First-principles data

tetragonal CaLi2GeO4 (001) surface (I-42m, tetragonal) by HSE06, as a correction to r2SCAN -> depth of the HSE06 conduction band minimum below the vacuum level -0.05 eV, ionization energy of the lowest-energy surface (HSE06) 6.16 eV
monoclinic La3B2N3 (P2/m, monoclinic) by r²SCAN -> V/N 15.8 Å^3/atom
orthorhombic Pd3K2Se4 (Fddd, orthorhombic), neutral Se vacancy, Se-rich regime by r²SCAN -> formation enthalpy 2.08 eV
trigonal ZnMgO2 (P3m1, trigonal), Na replacing Mg by r2SCAN, against HSE06's band edges -> acceptor ionization energy 0.89 eV, deepest defect level measured from the nearest band edge 0.89 eV
double perovskite ScNaCs2Cl6 (111) surface by band alignment (HSE06, as a correction to r2SCAN+rVV10) (remark: about 0.6 eV more on a face of like energy) -> min(HER margin, OER margin) at pH = 7 (HSE06, most stable surface) 1.45 eV
monoclinic Zn2Ge2SbAs3 (11-1) surface (C2, monoclinic) by r2SCAN+rVV10 -> E_surf 0.78 J/m^2
monoclinic AlCdAgTe3 (Cm, monoclinic) by r²SCAN -> density 5.41 g/cc, decomposition energy (negative if stable) 19 meV/atom, crystal binding energy relative to isolated atoms 2.85 eV/atom
Nb3N2 (C2/m), (10-1) surface by r²SCAN -> E_surf 1.74 J/m^2
La2ZnGe3 (Imm2) by r²SCAN -> E_f -0.80 eV/atom
tetragonal Sn2ZnHgAs4 (I-4, tetragonal) by HSE06 -> computed electronic band gap 0.09 eV
perovskite CrInO3 (121) surface by r²SCAN (remark: with the H2O split) -> H2O adsorption energy (ΔE_ads) at a cationic metal or metalloid center -2.01 eV, adsorption energy difference (H2O minus NH3) at a metal or metalloid cation site -0.35 eV
D03 Mg3La (331) surface by r2SCAN+rVV10 -> E_surf 1.09 J/m^2
dolomite-type MgSnB2O6 by HSE06's gap, shifted by Allen-Heine-Cardona theory (r2SCAN) and a learned potential's expansion (of a structure that only it relaxed) -> band gap energy E_g at T = 300 K (phonons calculated with r2SCAN) 4.95 eV
monoclinic PtPd2Sc8 (C2/m, monoclinic) by r²SCAN -> density 5.52 g/cc, decomposition energy (negative if stable) 27 meV/atom, crystal binding energy relative to isolated atoms 4.80 eV/atom, total density of states (TDOS) at E_F 0.70 per eV per atom
marcasite-type RuSb2 by r2SCANh -> V/N 21.2 Å^3/atom; vs measured: volume 21.05 Å³/atom (diffraction)
CsCl-type AlRu by r²SCAN -> E_f -0.71 eV/atom; vs measured: formation enthalpy -0.64 eV/atom